Compound	Space group	Case	Functional	Remark	Result	measured
Ag3Zn3AlSn	Pm	-	r2SCAN	doubtful	DOS within ~0.2 eV of EF 0.260 states/eV per atom	-
MoSSe	-	isolated sheet	revPBE	without LO-TO splitting	maximum zone-center phonon frequency (no LO-TO splitting) 422 1/cm	-
Mn3Co3Sn2	P-4m2	-	WC	-	DOS within ~0.2 eV of EF 1.132 states/eV per atom; degree of spin polarisation around EF -51.10 %; highest spin moment of any atom 2.928 μ_B	-
PdCrO2	R-3m	+2.4% shear strain between [0001] and [1-100]	PBE	not the ground state	mean Fermi speed 2.978 10⁵ m/s; highest spin moment of any atom 2.753 μ_B; energy relative to the unstrained structure 0.911 meV per atom; σ_shear 1.053 GPa	PdCrO2 (R-3m): ordered moment = 2.2 μB (for Cr, at 2 K, by neutron diffraction, on a single crystal)
KNiP3O9	R3	-	PBE+U	-	net spin moment 0.14 μB per atom	-
GeSi2O6	C2	-2.4% biaxial strain in the (001) plane	rigid-ion Morse (force field)	-	volume 13.2 Å^3/atom	-
Ti2W2AlC3	P3m1	+2% uniaxial strain along [0001]	r2SCAN	-	a-axis length 3.035 Å; c-axis lattice parameter 24.19 Å; density ρ 9.058 g/cm3; average nearest-neighbor distance 2.219 Å; minimum distance from C to its nearest neighbors 2.073 Å; longest center-to-vertex distance in the C coordination polyhedron 2.227 Å	-
rock-salt silver chloride	-	+1.6% biaxial strain in the (111) plane	GFN1-xTB (tight binding)	-	energy relative to the unstrained structure 0.535 meV per atom; mean biaxial stress (tension positive) 0.255 GPa	-
Sn	Fm-3m	+2.4% uniaxial strain along [111]	PBEsol	-	DOS within ~0.2 eV of EF 0.530 states/eV per atom; mean Fermi speed 14.90 10⁵ m/s	-
ZrCoBi	F-43m	-	GW (G₀W₀@PBE)	-	calculated direct gap Eg,dir 1.789 eV	-
CsHgAs3O6	R3	+1% biaxial strain in the (0001) plane	r2SCAN	-	electron effective mass 1.09 m₀	-
MgSnO2	P21/m	-1% uniaxial strain along [010]	PBEsol	-	longest center-to-vertex distance in the Mg coordination polyhedron 2.025 Å; mean lateral strain ε_lat 0.200 %	-
L12 TiCo3	-	at 16 GPa	PW91	doubtful	net spin moment 0.10 μB per atom	-
HfWCrC3	P3m1	-	PET-OMat-S (machine-learned potential)	-	volume 10.5 Å^3/atom	-
GeSi2C2Sn	Cm	-0.75% biaxial strain in the (100) plane	LDA	-	volume 14.4 Å^3/atom	-
Fe6GeSi	P4/mmm	+2% biaxial strain in the (001) plane	r2SCAN	-	DOS within ~0.2 eV of EF 0.458 states/eV per atom; degree of spin polarisation around EF -0.90 %; highest spin moment of any atom 2.704 μ_B	-
lead zirconate (PbZrO3)	Amm2	-1% biaxial strain in the (001) plane	LDA	-	electron effective mass 0.33 m₀	-
cubic perovskite RbZnF3	Pm-3m	-	PBE	-	volume 14.7 Å^3/atom	RbZnF3 (P63/mmc): volume = 14.50 Å³/atom (diffraction)
YScAl2P4	R-3m	-	PET-OMAD-S (machine-learned potential)	-	Voigt–Reuss–Hill shear modulus 50.90 GPa; Hill-averaged Young's modulus 130.2 GPa; elastic tensor component C11 167.9 GPa; elastic tensor component C12 59.93 GPa; elastic tensor component C13 65.80 GPa; elastic tensor component C33 162.5 GPa	-
PbZnS2	P-4m2	-	r2SCAN	-	calculated direct gap Eg,dir 1.937 eV	-
CsMnPdF5	Imma	-	PBE+U	-	net spin moment 0.00 μB per atom	-
Bi2RuFeO6	R3	+6.75% shear strain between [1-100] and [0001]	PBEsol	-	DOS within ~0.2 eV of EF 0.687 states/eV per atom; degree of spin polarisation around EF 10.67 %; highest spin moment of any atom 3.550 μ_B; energy relative to the unstrained structure 7.646 meV per atom; σ_shear 2.852 GPa	-
Mo2S3Se	Imm2	-1.5% biaxial strain in the (001) plane	PBE+D3(BJ)	-	energy relative to the unstrained structure 4.237 meV per atom; mean biaxial stress (tension positive) -2.405 GPa	-
BaCaF4	R-3m	-	PBE+D3	-	direction-averaged hole mass mh (harmonic mean) 3.528 m₀	-